Simulation summary

We ran r2SCAN on W8B6C5 [R-3m] and found that its volume is 10 A^3/atom.
When Nd2Zn4Sb2As3 [R-3m] is calculated with r2SCAN, the ΔE_f is -0.7 eV/atom.
When SmHoIn2O6 [Amm2] (gap: HSE06, wavelength: 589, thickness: 500) is calculated with PBE with independent particles and HSE06's gap, the ε_∞ (IPA) is 4.34.
When 4H-silver iodide is calculated with r²SCAN+D4, the volume is 32 A^3/atom. Experimentally, AgI (P6mm) has a volume of 34.45 Å³/atom (diffraction).
When Rb2FeO3 [C2/m] is calculated with r²SCAN+U, the largest atomic magnetic moment is 2.99 μ_B, the μ_0M_s is 0.00 T and the magnetic energy difference ΔE = E_other − E_FM (lowest-energy other order) is -100 meV per magnetic atom.
When V4BeSiSb2 [I4/mcm] (ISPIN = 1) is calculated with r2SCAN, the ρ_calc is 6.85 g/cm^3, the cohesive energy (E_coh) is 4.16 eV/atom and the DOS at E_F is 0.79 per eV per atom.
When ZnMn2F6 [Immm] is calculated with r²SCAN+rVV10, the ΔE_f is -2.8 eV/atom.
We ran r2SCAN on Nb5CuP3 [Amm2] and found that its net magnetic moment μ is 0.0 μB per atom.
We ran r²SCAN+U on manganese(II) oxide [P63/mmc] and found that its volume is 11 A^3/atom. When MnO (Fm-3m) is measured, the volume is 10.99 Å³/atom (diffraction).
When Cr2BPS6 [R3] is calculated with PBE, the ρ_calc is 2.74 g/cm^3, the formation energy with respect to competing phases is -46 meV/atom and the cohesive energy (E_coh) is 4.22 eV/atom.
We ran HSE06 on Rb2PbBr2Cl4 [I4/mmm] and found that its calculated E_g is 1.7 eV.
When TiCo3B2 [P6/mmm] is calculated with r2SCAN, the net magnetic moment μ is 0.0 μB per atom.
We ran r²SCAN+U on Mn2FeTiO6 [P1] and found that its calculated E_g^dir is 0.80 eV.
We ran PBE on Mg2TaVIr4 [R-3m] and found that its ΔE_f is -0.5 eV/atom.
When Pa2Cu3Al [P63/mmc] is calculated with r2SCAN, the ΔE_f is -0.1 eV/atom.
We ran r2SCAN on LuF3 [Pm-3m] and found that its volume is 19 A^3/atom.
We ran r2SCAN on LaYO3 [R3c] and found that its volume is 16 A^3/atom.
We ran r2SCAN on Lu3Co11B4 [P6/mmm] and found that its volume is 11 A^3/atom.
We ran r²SCAN+rVV10 on Rb2K2AuBi [P-6m2] and found that its net magnetic moment μ is 0.0 μB per atom.
When Cs5Ni2B3O10 [P2] is calculated with r²SCAN+U, the volume is 22 A^3/atom.
When trirutile LiFe2F6 [P42/mnm] is calculated with PBE, the ΔE_f is -2.3 eV/atom.
When Cr3OsO6(OH)2 [C2/m] is calculated with r2SCAN, the ΔE_f is -1.8 eV/atom.
When Lu3BiN [Pm-3m] is calculated with PBE, the ρ_calc is 11.76 g/cm^3, the formation energy with respect to competing phases is 208 meV/atom, the cohesive energy (E_coh) is 4.86 eV/atom and the DOS at E_F is 0.98 per eV per atom.
When magnesium alanate [P2] is calculated with DD-RSH-CAM, the calculated energy by which the lowest direct gap exceeds the band gap with the DD-RSH-CAM functional is 0.38 eV.
When manganese(IV) selenite [Pa-3] is calculated with r2SCAN, the ρ_calc is 4.36 g/cm^3, the formation energy with respect to competing phases is 8 meV/atom and the cohesive energy (E_coh) is 4.01 eV/atom.
We ran r²SCAN+U on alpha-PbCl2-type manganese(II) fluoride and found that its volume is 11 A^3/atom. Experiment gives MnF2 (P42/mnm) a volume of 13.11 Å³/atom (diffraction).
When lanthanum oxyselenide [P-3m1] is calculated with r2SCAN, the ρ_calc is 6.20 g/cm^3 and the cohesive energy (E_coh) is 6.61 eV/atom.
When Pb2ZrO6 [P-31m] is calculated with HSE06+D3, the volume is 14 A^3/atom.
When Cs2LiMn3F12 [R-3m] is calculated with r2SCAN, the calculated E_g^dir is 0.99 eV.
We ran r²SCAN+rVV10 on molybdenum tetraphosphide [C2/c] and found that its volume is 16 A^3/atom.
We ran r2SCAN on Na2AgI4 [C2/m] and found that its calculated E_g is 0.2 eV.
When Zn2InAlO5 [P63mc] is calculated with r2SCAN, the calculated E_g^dir is 1.96 eV.